BiIr2NbS8 [Pmn21], -1% biaxial strain in the (001) plane by r2SCAN+D3(BJ) (remark: doubtful: the gap is so narrow that the bands may be crossed or inverted) -> calculated minimum direct band gap 0.441 eV
SiO2 [C2, no. 5] by WC -> volume 17.0 Å^3/atom; vs measured: SiO2 (P3121): volume 12.56 Å³/atom (diffraction)
rocksalt InN [Fm-3m, no. 225] by RPBE -> volume 13.5 Å^3/atom; vs measured: InN (P63mc): volume 15.39 Å³/atom (diffraction)
rocksalt TiN, +0.8% uniaxial strain along [111] by DFT-PBE -> calculated electronic band gap 0.00 eV; vs measured: unstrained TiN (rock-salt (B1), Fm-3m): band gap 0 eV (a metal, no gap)
Ga3PAs2 [P3m1, no. 156] by DFT-PBE -> volume 22.7 Å^3/atom
CuO [P42/mmc, no. 131], +3% biaxial strain in the (100) plane by SevenNet-0 (machine-learned potential) -> elastic strain energy 13.84 meV/atom, average in-plane stress (tensile positive) 6.759 GPa
TaMo3N4 [P-3m1, no. 164] by MACE-MPA-0 (machine-learned potential) (remark: without LO-TO splitting) -> maximum zone-center phonon frequency (no LO-TO splitting) 589 1/cm
AlPO4 [I-4, no. 82], +2.4% uniaxial strain along [110], other dimensions held by MACE-MPA-0 (machine-learned potential) (remark: without LO-TO splitting) -> maximum zone-center phonon frequency (no LO-TO splitting) 1092 1/cm
InGaSTe [Pmn21, no. 31], +3% uniaxial strain along [100], other dimensions held by RPBE -> orientationally averaged effective hole mass (harmonic average) 0.466 m_e
Ti2Ta3C3Sn2 [P3m1, no. 156] by DFT-PBE -> D(E) averaged from about 0.2 eV below to about 0.2 eV above E_F 0.758 states/eV per atom, spin polarization near the Fermi level 29.42 %, largest local magnetic moment (spin contribution) 0.810 Bohr magnetons
TaZr2P3 [I4/mmm, no. 139] by PET-OMat-S (machine-learned potential) (remark: without LO-TO splitting) -> maximum zone-center phonon frequency (no LO-TO splitting) 358 1/cm
hcp Ir [P63/mmc, no. 194] by MEAM (force field) -> Hill-averaged shear modulus G_H 222.1 GPa, E_VRH 555.4 GPa, energy relative to the face-centred cubic (fcc) structure 39.87 meV/atom; vs measured: Ir (Fm-3m): shear modulus 209 GPa (polycrystal, 298 K), Young's modulus 517 GPa
YSc2AlN4 [I-4m2], +1.5% uniaxial strain along [100] by DFT-PBE -> volume 11.9 Å^3/atom
Be2Zn3S3Se2 [R3m, no. 160], -2.25% biaxial strain in the (0001) plane by DFT-PBEsol -> elastic strain energy 10.06 meV/atom, average in-plane stress (tensile positive) -3.870 GPa
Sc2GaAl2Sb5 [Cc, no. 9] by PET-OMat-S+D3(BJ) (machine-learned potential) -> volume 31.1 Å^3/atom
In2TeS [Ima2, no. 46], +1.2% biaxial strain in the (001) plane by DFT-PBEsol -> elastic strain energy 1.298 meV/atom, average in-plane stress (tensile positive) 0.617 GPa